DFT results

Si5GeN8 in Pm, -3% biaxial strain in the (001) plane / LDA / electron effective mass 0.89 m_e
CoNi3SiGe3 in Pm, +4.5% shear deformation between [100] and [010] / PBEsol / calculated VBM–CBM gap 0.00 eV
AuAg in P63/mmc / PBEsol / ρ 12.62 g/cm³ / mean nearest-neighbor separation 2.728 Å / cell length a 4.133 Å / c lattice constant 5.422 Å / average Ag-site bond length (6 nearest neighbors) 2.744 Å
BiOBr in P4/nmm, on the lattice of BiOCl / PBE+D3(BJ) (remark: doubtful) / harmonic average of the effective mass of holes over crystal directions 1.024 m_e
AlB2-type ScB2 in P6/mmm, +2% uniaxial strain along [11-20], other dimensions held / PBEsol / average DOS within approximately ±0.2 eV of the Fermi level 0.307 states/eV per atom / mean carrier speed at the Fermi energy 6.009 10⁵ m/s / E_strained − E_unstrained 6.032 meV per atom / uniaxial stress σ (positive in tension) 9.849 GPa
Li3Pb in Fm-3m / PBE / average DOS within approximately ±0.2 eV of the Fermi level 0.329 states/eV per atom / mean carrier speed at the Fermi energy 8.206 10⁵ m/s / Hill-averaged shear modulus GH 16.81 GPa / Hill Young's modulus EH 41.58 GPa / elastic stiffness constant C11 34.59 GPa / elastic stiffness constant C12 22.16 GPa
La2NiO4 in Fmmm / PBEsol / maximum local spin moment 1.157 μB [observed: La2NiO4 (P42/ncm): ordered moment 1.7 μB (for Ni, roughly)]
ordered AlP0.5As0.5 in R3m / PBE+D4 / bulk modulus 80 GPa
VTiCN in P4/mmm, under uniaxial strain of +1% in the [001] direction / LDA (remark: doubtful) / E_strained − E_unstrained 1.734 meV per atom
SnPSe3 in P21/c, under uniaxial strain of -2% in the [100] direction / PET-MAD-S 1.6 (machine-learned potential) / V/N 26.5 Å³/atom [observed: unstrained SnPSe3 (P21/c): volume 25.25 Å³/atom (diffraction)]
ordered Sc0.5Al0.5N in R-3m, R-3m ordered phase, 12% dissimilar pairs / LDA (remark: doubtful: it includes the strain energy of another functional's geometry) / ΔHf -1.89 eV per atom
Bi3SbTe6, 2D sheet / optB86b-vdW / electron affinity χ 4.51 eV
Fe2PbSb3O8 in Ama2 / PBE+U / calculated E_CBM − E_VBM over the mesh k-points only (may exceed the true Eg, taken as 0 if below 0.1 eV) 1.16 eV
ordered PbS0.5Te0.5 in P4/nmm, pressure: 3 GPa / PET-MAD-S 1.6 (machine-learned potential) / V/N 29.2 Å³/atom
HfZrRe2Si2 in Amm2 / PW91 (remark: doubtful: it includes the strain energy of another functional's geometry) / ΔHf -0.76 eV per atom
rutile TiO2 in P42/mnm / LDA / ΔHf -3.39 eV per atom [observed: formation enthalpy -944 kJ/mol (rutile, 298 K)]
monoclinic LiYO2 / GLLB-SC / electron effective mass 0.53 m_e
Li2NF in P-6m2 / SevenNet-l3i5 (machine-learned potential) (remark: without LO-TO splitting) / ω_max(Γ) 1391 cm-1
PbSiCSn in P3m1 / PBEsol / average DOS within approximately ±0.4 eV of the Fermi level 0.361 states/eV per atom
ordered AgMnAs0.5Sb0.5 in P4mm / PET-OMat-S (machine-learned potential) / bulk modulus 68 GPa
Ga2AlBN4 in Pm / r2SCAN / V/N 9.7 Å³/atom
KCoF3 in P4/mmm / LDA / average DOS within approximately ±0.4 eV of the Fermi level 0.717 states/eV per atom / maximum local spin moment 2.572 μB [observed: ordered moment 3.33 μB (powder, for Co, neutron diffraction)]
ScCu2InO4 in P-3m1 / PBE / cell length a 3.302 Å / c lattice constant 11.59 Å / ρ 5.327 g/cm³ / mean nearest-neighbor separation 1.927 Å / minimum first-shell distance around Sc 2.152 Å / longest Sc bond length in the first coordination shell 2.152 Å
HgInO2 in P4mm / PBEsol / average DOS within approximately ±0.2 eV of the Fermi level 0.351 states/eV per atom